Formula & Symmetry & System & Theory & Remark & Result & lab value \\
\hline
gas-phase dissociative electron attachment e⁻ + Zr(vinyl)(OMe)3 → Zr(OMe)3⁻ + C2H3 & - & - & ωB97M-V//ωB97X-D3(BJ) & not checked against measurements & thermochemical threshold E$_{th}$(0 K) 3.19 eV & - \\
α-cristobalite SiO2(101) with 4.9 single silanols per nm² & - & Mo atom (in Cl2MoO; bonded to O and 2 Cl, and to 2 O of the surface) of the adsorbed product of the step O-MoOCl3* + H → O-MoOCl2* + HCl (earlier: MoOCl4 binds at O-H and loses Cl as HCl), coverage 0.61 per nm² & r2SCAN ΔSCF on r2SCAN+rVV10 geometries & its lab check passed, but had no case like this; its calibration, in a metal, may not carry over; the product may have lower forms; about the mean of a spin-split line; functionals disagree widely; less sure for a transition metal in a compound & Mo 3d5/2 core ionization energy (relative to the vacuum level of the surface with no adsorbate, calibrated using one experimental peak) 237.80 eV & - \\
LaPt & Cmcm & - & RPBE & - & cell parameter a 4.0332 angstrom; lattice parameter b 11.2927 angstrom; lattice constant c 4.6159 angstrom & a = 3.974, b = 11.037, c = 4.558 Å (on the paper's own axes) \\
the gas-phase protolysis SiHCl3 + (CH3)2NNH2 → SiHCl2NHN(CH3)2 + HCl & - & - & ωB97M-V//ωB97X-D3(BJ) & this method missed its lab check on activation energies & enthalpy of the singlet transition state relative to the separated reactants at 298 K 45.1 kJ/mol & - \\
Ag3Sb & Pmmn & r2SCAN structure, axes a < c < b & r2SCAN + Boltzmann transport with a constant mean free path & this method missed its lab check; a component's sign depends on the scattering that is assumed; the bands' parts of the mean Hall coefficient nearly cancel, so unequal scattering could change even its sign & 295 K ordinary Hall coeff. (low field, B along a, − for electrons, + for holes) -19.9 ×10⁻¹⁰ m³/C; normal Hall coefficient at 295 K (low field along b, negative for n-type conduction) 3.73 ×10⁻¹⁰ m³/C; weak-field ordinary Hall constant at 295 K for a c-axis field (positive if hole-like) 1.38 ×10⁻¹⁰ m³/C; direction-averaged initial slope dρ_H/dB of the ordinary Hall resistivity at 295 K (negative if electron-like) -4.94 ×10⁻¹⁰ m³/C & - \\
neutral S atom interacting with a neutral Y atom in vacuum & - & lowest electronic state found & scalar-relativistic r2SCAN & - & energy of the highest occupied orbital at an internuclear distance of 1.8 Å -3.71 eV; energy of the highest occupied orbital at an internuclear distance of 2 Å -3.98 eV & - \\
neutral Si atom interacting with a neutral Mn atom in vacuum & - & lowest electronic state found & scalar-relativistic r2SCAN & - & energy of the highest occupied orbital at an internuclear distance of 0.45 Å -5.01 eV; energy of the highest occupied orbital at an internuclear distance of 0.5 Å -4.39 eV; energy of the highest occupied orbital at an internuclear distance of 0.6 Å -3.62 eV; energy of the highest occupied orbital at an internuclear distance of 0.7 Å -4.38 eV; energy of the highest occupied orbital at an internuclear distance of 0.8 Å -3.94 eV; energy of the highest occupied orbital at an internuclear distance of 0.9 Å -3.35 eV & - \\
amorphous gallium-zinc oxide (1:2 Ga:Zn) & - & O atom (bonded to 2 Ga and 2 Zn; 2.81 Å from the defect) at an O vacancy holding one H (charge -1; as H on metal; the missing O was bonded to 2 Ga and 2 Zn; nearest metals Ga at 1.8 Å, Zn at 2.6 Å, Zn at 2.8 Å, Zn at 3.3 Å and Zn at 3.4 Å) & r2SCAN & such values missed their lab check; a learned potential made the glass; metals trap two of the electrons, and in HSE06 such forms are almost never as stable as charge +1; includes a lasting rearrangement of the glass; the sign means little, as η is near 1 & oxygen-17 quadrupolar coupling C_Q -2.56 MHz; asymmetry parameter of the nuclear quadrupole interaction 0.97 & - \\
the gas-phase ligand exchange Pt(CH2CHCH2)2 + Zn(C2H5)2 → Pt(CH2CHCH2)(C2H5) + Zn(CH2CHCH2)(C2H5) & - & - & transition-state theory with Eckart tunneling on r2SCAN-D4//ωB97X-D3(BJ) & not checked against measurements & log₁₀[k$_∞$(100 °C)/(cm³ molec⁻¹ s⁻¹)] -21.6; log₁₀[k$_∞$(200 °C)/(cm³ molec⁻¹ s⁻¹)] -19.1; log₁₀[k$_∞$(300 °C)/(cm³ molec⁻¹ s⁻¹)] -18.3; log₁₀[k$_∞$(400 °C)/(cm³ molec⁻¹ s⁻¹)] -17.8 & - \\
gas-phase encounter complex of CH$_3$CH$_2$OH and SiF(OSiH$_3$)$_3$ leading to HF and Si(OSiH$_3$)$_3$(OCH$_2$CH$_3$) & - & singlet; second reactant: a molecular model of a fluoride; surface modeled: silica & ωB97M-V//ωB97X-D3(BJ) & not checked against measurements & relative enthalpy at 298 K (vs. separated reactants) -33.9 kJ/mol & - \\
Nb(110) + 0.8 Cl nm⁻² (terrace) & - & etch step *Nb + *Cl → NbCl(g) (the Nb is an adatom, and takes Cl from the terrace), 1.23 nm² cell & r2SCAN+rVV10 & not checked against measurements; the saddle may be that of another motion & E$_{act}$ 0.45 eV; reverse barrier from an intermediate 0.25 eV & - \\
aqueous cleavage of the B-O bond of [B(OH)F2-OSiH3]⁻ (a cluster model of borosilicate glass) by H3PO4 & - & 3 further explicit waters, etchant at 1 mol/L, an alternative to the lowest path found, direct path with no adduct & r2SCAN-D4/SMD//B3LYP-D4 & this method missed its lab check & Gibbs energy of activation at 25 °C taken as the largest increase from the reactants or any preceding minimum 76.2 kJ/mol & - \\
precursor complex in the gas-phase ligand metathesis of IrCl(CO)$_3$ with Al(CH$_3$)$_3$ giving Ir(CH$_3$)(CO)$_3$ and Al(CH$_3$)$_2$Cl & - & singlet & ωB97X-D3(BJ) & - & ΔS(298 K, 1 bar) relative to separated reactants -178.6 J/(mol K); Hirshfeld group charge Q of the atoms originating from the first reactant 0.32 e & - \\
ceria (CeO$_2$) & Fm-3m, cubic & interstitial Mo atom (Mo$_{\mathrm{i}}$) & HSE06 & a lower state may be missing; less sure for a partly filled d or f shell; r2SCAN misplaces the host's 4f levels; an unsure finite-size correction; the host's gap may be too narrow; this method missed its lab check & (6+/4+) transition level above the valence band 1.41 eV; (6+/4+) transition level below the conduction band 2.22 eV & - \\
non-crystalline In–Ga–Zn oxide with [In]:[Ga]:[Zn] = 10:1:1 & - & O atom (bonded to 4 In; 3.92 Å from the defect) at an O vacancy holding one H (charge -1; as H on metal; the missing O was bonded to 3 In; nearest metals In at 2.1 Å, In at 2.2 Å, In at 2.4 Å, Ga at 2.9 Å and In at 3.5 Å) & r2SCAN & such values missed their lab check; a learned potential made the glass; it may ionize in a larger cell; metals trap two of the electrons, and in HSE06 such forms are almost never as stable as charge +1; includes a lasting rearrangement of the glass & oxygen-17 quadrupolar coupling C_Q 1.91 MHz; asymmetry parameter of the nuclear quadrupole interaction 0.87 & - \\
tetragonal (P42/nmc) Hf0.5Zr0.5O2 with Gd on 6.25% of the cation sites, Ce on 3.12% of the cation sites and compensating vacancies on 1.56% of the O sites & - & stress-free, one quasi-random Zr15Hf14Gd2CeO63 cell & PBEsol & not checked against measurements & mean electronic dielectric constant 5.41 & - \\
V_O with 2 added F near the a-HfO$_2$/a-InGaZn$_4$O$_7$ interface & - & 0.2 Å into the amorphous HfO2 from interface 1 & r2SCAN & one site in one model; shallow levels aren't counted & stable charge state across the a-InGaZn$_4$O$_7$ band gap 0.00 e & - \\
silicon (100) surface in the 2×1 reconstruction with one hydrogen atom bonded to each dimer atom & - & Cl atom (bonded to Si of the surface; one of 2 alike) of reacted Cl2 (split into 2 × Cl (on Si)), coverage 0.85 per nm² & r2SCAN+rVV10 & other products may be lower & Cl–Si bond length to the surface 2.08 angstrom; Δz above the uppermost heavy atom of the adsorbate-free surface 1.5 angstrom & - \\
C interstitial at the coincidence-site interface between Si-terminated NiSi$_2$(111) and Ta-terminated WC-type TaN(0001) & - & one solute atom per 0.88 nm², matched at 7:12 surface cells, rotated by 10.9°, TaN strained by -1% and -1% & r2SCAN & not checked against measurements; an idealized interface, with no sites tried inside the TaN; the host has moments that may be an artifact; the conductor would break within itself first & free surface segregation energy, bulk NiSi$_2$ interstitial site → NiSi$_2$ fracture surface (negative when surface-bound) -1.31 eV & - \\
single Cu atom adsorbed on clean TiN(100) & - & - & RPBE & the same calculation in r2SCAN+rVV10 missed its lab check on barriers; the program warned about an electronic state & adatom migration barrier for hopping in the most favourable direction 0.039 eV & - \\
wurtzite AlN with 16.7% Ca and 16.7% Ti on the cation sublattice & - & (0001) film at +3% biaxial strain, one quasi-random Al32Ca8Ti8N48 cell & PBEsol & the same calculation in r2SCAN+rVV10 missed its lab check & basal-plane high-frequency permittivity ε$_∞$,11, 3 ∥ c 5.75; out-of-plane optical dielectric constant (parallel to c) 6.05 & - \\
gaseous CuCp(PH3) & - & name: (cyclopentadienyl)(phosphine)copper & ωB97M-V without VV10//ωB97X-D3(BJ) & not checked against measurements & mean static electronic polarizability ⟨α⟩ 16.0 Å³ & - \\
the reaction MoO2Cl2* + Si* → MoO2Cl* + SiCl* on Si-terminated Mo5Si3(110) & - & - & rev-vdW-DF2 & this method puts whole depositions too far uphill & energy change of the surface reaction, each species adsorbed on its own -0.64 eV & - \\
bare amorphous InGaZnO4 & - & N atom (bonded to 2 C and Hf) of intact adsorbed Hf(NMe2)4, coverage 0.86 per nm² & r2SCAN on r2SCAN+rVV10 geometries & one small patch, and a learned potential made the glass; partly dissociated, with a bond stretched by over 18% & Bader effective charge of nitrogen in the ground state -1.29 e; net Bader charge of the core-ionized nitrogen atom, core-hole charge included -1.20 e; Bader electron gain ΔN of the adsorbate in response to core ionization (overestimates the transferred charge) 0.24 & - \\